Simulation summary

| Compound | Symmetry | Case | measured | Method | Remark | Result |
|---|---|---|---|---|---|---|
| ZrNb₃C₃ | R3m, no. 160 | - | - | HISS | - | calculated band gap 0.00 eV |
| Ti₃Al₇ | P-1, no. 2 | Sn_Al (site 3 of 4), 1 in 21 | - | OFR2 | doubtful: it includes the strain energy of another functional's geometry | ΔE_sub 0.77 eV |
| Nb₅Se₄ | I4/m, no. 87 | - | a = 9.852 Å (298 K, powder X-ray diffraction) | r²SCAN | - | unit-cell parameter a 9.940 Å; c-axis length 3.446 Å; D_calc 7.613 g/cm3; ⟨dNN⟩ 2.637 Å; mean interatomic distance between niobium and its 7 nearest neighbouring atoms 2.751 Å |
| Sc₂SbSe | Pnma, no. 62 | (001) facet, 6.7 Å film | - | HSE | - | calculated band gap 0.00 eV |
| AgSbTe₂ | Fd-3m, no. 227 | Cl_Te, 6.25% Cl | - | HSE | - | calculated energy gap between occupied and unoccupied states 0.000 eV |
| BaPd₂Au | R-3m, no. 166 | (11-20) facet, 11.6 Å film | - | r2SCAN+SOC | doubtful: it includes the strain energy of another functional's geometry | surface formation energy 0.95 J/m² |
| Cu₂B₂S₃Se | C2, no. 5 | Pd_Cu, 1 in 8 | - | GGA-PBEsol | doubtful | total spin magnetic moment of the cell 0.096 μ_B; largest atomic spin magnetic moment 0.032 μ_B |
| SbPS₄ | C222₁, no. 20 | (110) facet, 10.9 Å film | - | HISS+SOC | doubtful: the cells may differ in a second way, such as a distortion that only some of them made, so their differences needn't come from the stated change | calculated direct band gap 3.256 eV |
| A15 IrNb₃ | - | Bi-for-Ir substitution, 1 out of 8 | - | SevenNet-0 (machine-learned potential) | - | ΔE_sub 2.38 eV |
| MgScAu₂ | - | (110)-oriented slab, about 9 Å thick, with Cu for the outermost Au | - | HSE | - | electronic DOS in a window of about ±0.2 eV centered on the Fermi energy 0.430 states/eV per atom |
| Sn2GeSe4 | C2/m | - | - | PET-OMAD-S (machine-learned potential) | - | B0 44 GPa |
| Ba2HgS3 | Pnma | neutral S vacancy (site 3 of 3), 48-atom cell, from the pure elements | - | SevenNet-0 (machine-learned potential) | - | defect formation energy 1.42 eV |
| HfZr₂Cr₂N₅ | C2/m, no. 12 | - | - | r²SCAN | - | electronic DOS in a window of about ±0.2 eV centered on the Fermi energy 0.313 states/eV per atom; spin polarisation in the vicinity of the Fermi level 17.75 %; GH 145.7 GPa; E_Hill 361.8 GPa; largest atomic spin magnetic moment 2.741 μ_B; ν (Hill average) 0.242 |
| Hf2AgCu | P4mm | Ni substituting for Ag, 1 in 8 | - | r²SCAN | - | electronic DOS in a window of about ±0.4 eV centered on the Fermi energy 0.506 states/eV per atom |
| YSc₂N₃ | P2₁/m, no. 11 | (100) facet, 11.3 Å film | - | GGA-PBEsol | - | calculated band gap 0.39 eV |
| MgCd3S2Se2 | R3m | - | - | HSE | - | formation energy -0.95 eV/atom |
| Ca₃IrSn₃ | P-1, no. 2 | Caᵢ⁰, 28-atom cell | - | GGA-PBEsol | - | electronic DOS in a window of about ±0.4 eV centered on the Fermi energy 0.412 states/eV per atom |
| Fr₂Pd₃Te₄ | Fmmm, no. 69 | (110) facet, 11.9 Å film | - | HSE | - | conduction band minimum below the vacuum level 3.07 eV |
| Cs2YbBr4 | I4/mmm | - | - | GGA-PBEsol | - | ΘD (elastic) 127.0 K |
| Sc₂SbS | R-3m, no. 166 | - | - | GGA-PBEsol | without LO-TO splitting | maximum zone-center phonon frequency (no LO-TO splitting) 309 cm-1 |
| NbNiAl₂ | I-4m2, no. 119 | - | - | r²SCAN | - | cell volume per atom 14.5 Å³ per atom |
| ScCu2Si | Cmcm | (001) surface, 6.3 Å film | - | BEEF-vdW | - | calculated band gap 0.00 eV |
| BeZn₃S₄ | P-43m, no. 215 | - | - | GLLB-SC | - | me* 0.25 m_e |
| CsRb₂I₃Br₆ | C2/m, no. 12 | - | - | HSE | - | formation energy -1.08 eV/atom |